{"compound": "ScV2", "space_group": "P6/mmm, #191", "method": "SevenNet-l3i5 (machine-learned potential)", "minimum optical phonon frequency ω_min at the Γ point (imaginary modes negative) [cm-1]": -66.64}
{"compound": "CuMo8", "space_group": "I4/mmm", "system": "+1.5% uniaxial strain along [110]", "method": "r²SCAN", "DOS within ~0.2 eV of EF [states/eV per atom]": 0.731, "energy difference ΔE with respect to the unstrained lattice [meV atom⁻¹]": 2.138, "uniaxial stress σ (positive in tension) [GPa]": 3.072}
{"compound": "TaMoCo5Rh", "space_group": "P4/mmm, #123", "method": "GGA-PBEsol", "ΔEf [eV/atom]": -0.21}
{"compound": "UFe2Ge2", "space_group": "I4/mmm, #139", "method": "rVV10", "DOS within ~0.2 eV of EF [states/eV per atom]": 0.961, "spin polarization near EF [%]": 36.56, "maximum atom-resolved spin moment [μ_B]": 1.911}
{"compound": "In2CuGeO5", "space_group": "P3m1, #156", "method": "HSE", "DOS within ~0.2 eV of EF [states/eV per atom]": 0.236}
{"compound": "ordered Pb2HgSe1.5Te1.5", "space_group": "Cm, #8", "system": "at 1.5 GPa", "method": "r²SCAN", "DOS within ~0.4 eV of EF [states/eV per atom]": 0.182}
{"compound": "In3GaTeS3", "space_group": "Pm", "system": "+1% biaxial strain in the (001) plane, other dimensions held", "method": "GGA-PBEsol", "energy difference ΔE with respect to the unstrained lattice [meV atom⁻¹]": 0.942, "mean in-plane stress (negative in compression) [GPa]": 0.690}
{"compound": "Co4PtPdNi2", "space_group": "Cmmm, #65", "system": "at 10 GPa", "method": "EAM (force field)", "atomic volume [Å3/atom]": 11.4}
{"compound": "Pd5ZnBi", "space_group": "P4/mmm, #123", "system": "+3% (001) biaxial strain, out-of-plane dimension fixed", "method": "AM05", "remark": "doubtful", "DOS within ~0.2 eV of EF [states/eV per atom]": 0.667}
{"compound": "IrNiCu2", "space_group": "C2/m", "method": "r2SCAN+rVV10", "DOS within ~0.2 eV of EF [states/eV per atom]": 0.900, "mean Fermi speed [10⁵ m/s]": 3.048}
{"compound": "KSbCl4", "space_group": "C2/m, #12", "method": "SevenNet-0+D3(BJ) (machine-learned potential)", "atomic volume [Å3/atom]": 29.4}
{"compound": "MgCd5ZnTe7", "space_group": "R3m, #160", "system": "[11-20] axis strained by +2%, remaining dimensions unchanged", "method": "r²SCAN", "average nearest-neighbour interatomic distance [angstrom]": 2.801, "shortest center-to-vertex distance in the Te coordination polyhedron [angstrom]": 2.662, "longest Te bond length in the first coordination shell [angstrom]": 2.853}
{"compound": "Gd7Cu8Ge10", "space_group": "Cmmm, #65", "method": "PBE+U", "magnetic moment per atom [μB per atom]": 1.98}
{"compound": "C40 TiSi2", "system": "biaxial ε∥ = -2%, (10-10) plane", "method": "HSE", "calculated band gap [eV]": 0.00, "experiment": "unstrained TiSi2 (Fddd): band gap = 0 eV (a metal, no gap)"}
{"compound": "CH8AsN3O4", "space_group": "P21/c", "system": "at 2 GPa", "method": "DSH", "calculated band gap [eV]": 8.09}
{"compound": "NbPd2", "space_group": "Immm, #71", "system": "+3% uniaxial strain parallel to [100]", "method": "CHGNet 0.3.0 (machine-learned potential)", "atomic volume [Å3/atom]": 16.1}
{"compound": "ReB3", "space_group": "R-3m, #166", "system": "biaxial ε∥ = +1.5%, (0001) plane", "method": "PET-MAD-S 1.6 (machine-learned potential)", "energy difference ΔE with respect to the unstrained lattice [meV atom⁻¹]": 5.841, "mean in-plane stress (negative in compression) [GPa]": 7.079}
{"compound": "MoReS4", "space_group": "P21/m", "system": "at 2 GPa", "method": "r2SCAN+D3(BJ)", "DOS within ~0.4 eV of EF [states/eV per atom]": 0.269}
{"compound": "C6H4BClF3PO2", "space_group": "C2/c, #15", "method": "r2SCAN+D3(BJ)-ATM", "atomic volume [Å3/atom]": 13.4}
{"compound": "Mn4CoPtNi4", "space_group": "P4/m", "method": "r²SCAN", "remark": "not the ground state; doubtful: the run may have ended in a false, metastable or unconverged electronic or spin state", "DOS within ~0.2 eV of EF [states/eV per atom]": 0.657, "spin polarization near EF [%]": -35.53, "maximum atom-resolved spin moment [μ_B]": 3.610}
{"compound": "ordered In0.6Ga0.4P0.4As0.6", "space_group": "R3m, #160", "method": "r²SCAN", "ΔEf [eV/atom]": -0.38}
{"compound": "Cs2InCl5", "space_group": "P4/mmm, #123", "system": "[100] axis strained by +1%, remaining dimensions unchanged", "method": "GGA-PBEsol", "remark": "doubtful", "hole effective mass (harmonic mean over directions) [m0]": 1.621}
{"compound": "Ba2Ca2SbBiS", "space_group": "I4mm, #107", "method": "HSE03", "calculated band gap [eV]": 0.91}
{"compound": "HfAu5Zn4", "space_group": "P4/mmm, #123", "method": "GGA-PBEsol", "ΔEf [eV/atom]": -0.30}